First-principles data

* YNbO<sub>4</sub> (yttrium niobium oxide) (P2/c), P2/c starting geometry: DFT-PBE (remark: doubtful: it includes the strain energy of another functional's geometry) formation energy -3.16 eV per atom
* W<sub>3</sub>TaSi<sub>8</sub> (tungsten tantalum silicide) (Immm): DFT-PBEsol volume 13.6 Å³ per atom
* Au2Ag3Cu3 (P4mm): EAM (force field) shear modulus (Hill average) 34.81 GPa, Young's modulus (Hill average) 95.62 GPa, elastic constant C11 156.8 GPa, elastic constant C12 107.5 GPa, elastic constant C13 116.4 GPa, elastic constant C33 139.7 GPa
* SrMgAgN (strontium magnesium silver nitride) (F-43m): DFT-PBE volume 19.7 Å³ per atom
* Ge<sub>2</sub>CTe<sub>6</sub> (C222): MACE-MPA-0 (machine-learned potential) volume 41.2 Å³ per atom
* Pb<sub>2</sub>Ge<sub>3</sub>C<sub>5</sub> (C2), at the lattice parameters of Pb<sub>2</sub>Si<sub>3</sub>C<sub>5</sub>: DFT-PBE hole mass (harmonic mean over directions) 0.306 m_e
* LiV3Mn2O8 (C2/m): DFT (r2SCAN) largest spin moment on one atom 4.410 μB
* Co2GeSi (P21): DFT-PBEsol volume 11.2 Å³ per atom
* HfTiO<sub>4</sub> (hafnium titanium oxide) (P2<sub>1</sub>/c), under uniaxial strain of -1% in the [100] direction: DFT-PBEsol lattice constant a 5.542 Å, lattice constant b 4.760 Å, lattice constant c 5.596 Å, density 7.090 g/cm³, mean distance to the nearest neighbour 1.966 Å, shortest distance from O to its first shell of neighbours 1.932 Å [measured: unstrained HfTiO4 (Pbcn): density = 7.21 g/cm³]
* orthorhombic FeTe<sub>2</sub>: PET-OMat-S (machine-learned potential) volume 21.3 Å³ per atom [measured: volume = 21.44 Å³/atom (diffraction)]
* TiS2 (P-3m1): PBE+D3(BJ) volume 18.0 Å³ per atom [measured: volume = 19.14 Å³/atom (diffraction)]
* InGaN<sub>2</sub> (indium gallium nitride) (P-4m2), under uniaxial strain of +2% in the [100] direction: DFT-PBEsol energy relative to the unstrained cell 3.113 meV/atom, uniaxial stress, positive in tension 3.864 GPa